DFT results

r2SCAN predicts that Sc4Zr2Cr2ON (space group I4/mmm) has a magnetic moment per atom of 0.71 μB/atom.

PBEsol predicts that RbScGeBr6 (space group P312, #149) (remark: without LO-TO splitting) has an ω_max(Γ) of 253 cm^-1.

mBEEF predicts that fcc Pd (+1.6% biaxial strain parallel to (110)) has an electronic DOS in a window of about ±0.2 eV centered on the Fermi energy of 2.002 states/eV per atom, a ⟨vF⟩ of 3.058 10⁵ m/s, a polarization-averaged intraband plasma energy of 7.439 eV, a (ρλ)_avg over directions of 4.581 10⁻¹⁶ Ω m², a strain-induced change in total energy of 3.834 meV atom⁻¹ and an average in-plane stress (tensile positive) of 3.082 GPa. Experimentally, unstrained Pd (Fm-3m) has a plasma energy of 5.46 eV (Drude fit by eye to infrared optical constants).

MS-PBEl predicts that Nb2GeC MAX phase has an atomic volume of 14.3 Å³ per atom.

HSE06+D3(BJ) gives LiHgI3 (space group C2/m, #12) a theoretical Eg (direct) of 2.604 eV.

PBEsol predicts that Sr2GeSe4 (space group Ama2, #40) (-0.75% biaxial strain parallel to (001)) has a lowest zone-center optical phonon frequency (negative if imaginary) of 37.77 cm^-1, a mean electronic dielectric constant ε∞ of 6.556 and an orientationally averaged refractive index in the long-wavelength limit of 2.560.

r2SCAN+rVV10 predicts that CuSiSO2 (space group Pmc21, #26) (at a pressure of 2 GPa) (remark: doubtful: the k-mesh, or the interpolation on it, may be too coarse) has a maximum spin magnetic moment on a single atom of 0.257 μ_B.

r2SCAN gives HfTiRu2 (space group Fm-3m) (-1.2% biaxial strain in the (001) plane) an electronic DOS in a window of about ±0.2 eV centered on the Fermi energy of 0.193 states/eV per atom, a ⟨vF⟩ of 5.142 10⁵ m/s, a strain-induced change in total energy of 6.843 meV atom⁻¹ and an average in-plane stress (tensile positive) of -5.874 GPa.

PBEsol gives Ag2CdZrS4 (space group I-42m, #121) (-0.5% biaxial strain parallel to (100)) an atomic volume of 23.6 Å³ per atom.

PBEsol gives NbRu5 (space group Cmmm) a polycrystalline transverse sound velocity of 3.503 km s⁻¹ and an elastic Debye temperature θD of 482.4 K.

HSE06 gives Sc2ZnO4 (space group R3m) (at 12 GPa) a theoretical Eg of 4.49 eV.

HSEsol gives Fe8Co2GaSn (space group I4/mmm, #139) a theoretical Eg of 0.00 eV.

HISS predicts that Y2S3 (space group Fddd) has a theoretical Eg of 3.10 eV. Measurements on Y2S3 (monoclinic, P21/m) find a band gap of 2.58 eV.

PBEsol gives CdZnSnSe4 (space group I-4, #82) ((001) plane strained biaxially by +2%, remaining dimensions unchanged) a theoretical Eg (direct) of 0.769 eV.

HSE06 predicts that LiZrCu4 (space group F-43m, #216) has an atomic volume of 14.2 Å³ per atom.

r2SCAN gives NbGeP (space group P4/nmm, #129) a crystal density of 6.789 g/cm³, a mean distance to the closest neighbouring atom of 2.573 Å, a lattice parameter a of 3.507 Å, a unit-cell parameter c of 7.816 Å and a Nb-site bond length averaged over the 9 nearest neighbours of 2.695 Å.

PBEsol gives AgCu2AsSe4 (space group I-42m, #121) a ΔEf of -0.09 eV atom⁻¹.

HSE06 gives Zr3Si4C7 (space group R3m, #160) a theoretical Eg (direct) of 1.522 eV and a directionally averaged hole effective mass (harmonic mean) of 1.721 m0.

GW (G0W0 from r2SCAN) predicts that Zn2OS (space group Pmmn, #59) has a theoretical Eg of 2.36 eV. When ZnO0.5S0.5 (alloy) is measured, the band gap is 2.6 eV (films by pulsed laser deposition and ALD).

rSCAN gives BaPtAl6 (space group P4/mmm) a ΔEf of -0.54 eV atom⁻¹.

PBEsol gives ZnBeSi2As4 (space group I-4, #82) (remark: doubtful) a static dielectric constant ε0 of 13.1.

LDA gives Hg5S3Te2 (space group I-4m2, #119) a Hill shear modulus of 14.33 GPa, an aggregate Young's modulus Y (VRH) of 39.64 GPa, a C11 of 85.35 GPa, a C12 of 37.10 GPa, a C13 of 50.29 GPa and a C33 of 62.89 GPa.

evGW0@r2SCAN predicts that Ba3SrNb2O9 (space group P-3m1, #164) ([11-20] axis strained uniaxially by +2%) has a theoretical Eg (direct) of 4.865 eV.

PBEsol predicts that TiO2(B) (space group C2/m) (+1.5% uniaxial strain along [001]) has a lowest zone-center optical phonon frequency (negative if imaginary) of 127.9 cm^-1, a mean electronic dielectric constant ε∞ of 6.055 and an orientationally averaged refractive index in the long-wavelength limit of 2.461. In the lab, unstrained TiO2 (phase not stated) shows a refractive index of 2.45 (at 4300 nm). In the lab, unstrained TiO2 (rutile, P42/mnm) shows an electronic permittivity of 7.37 (weighted mean over directions).

HSE06 gives Mg2KGaS4 (space group I-42m) an electron band mass of 0.27 m0.

GW (G0W0 from r2SCAN) predicts that InAl3N4 (space group P3m1) (at 8 GPa) has a theoretical Eg of 2.98 eV.

optPBE-vdW predicts that K4Li4TeSe3 (space group Pm, #6) has a directionally averaged hole effective mass (harmonic mean) of 0.738 m0 and a ΔH_mix relative to KLiTe (Pnma) and KLiSe (Pnma) of 8.847 meV atom⁻¹.

r2SCAN-L predicts that Cu3Co (space group Pmmm, #47) has an electronic DOS in a window of about ±0.2 eV centered on the Fermi energy of 0.720 states/eV per atom, a ⟨vF⟩ of 3.296 10⁵ m/s, a spin polarisation of the electronic states near the Fermi level of -58.17 % and a maximum spin magnetic moment on a single atom of 1.671 μ_B.

r2SCAN predicts that MnAu4 (space group I4/m, #87) (remark: without LO-TO splitting) has an ω_max(Γ) of 159 cm^-1.

PBEsol gives LiLaOS (space group P4/nmm) a theoretical Eg of 3.07 eV.

r2SCAN predicts that CdHfO3 (space group R-3) (remark: without LO-TO splitting) has an ω_max(Γ) of 655 cm^-1.

LDA predicts that Mg4ZrSnO8 (space group P2/m, #10) has a directionally averaged hole effective mass (harmonic mean) of 2.328 m0.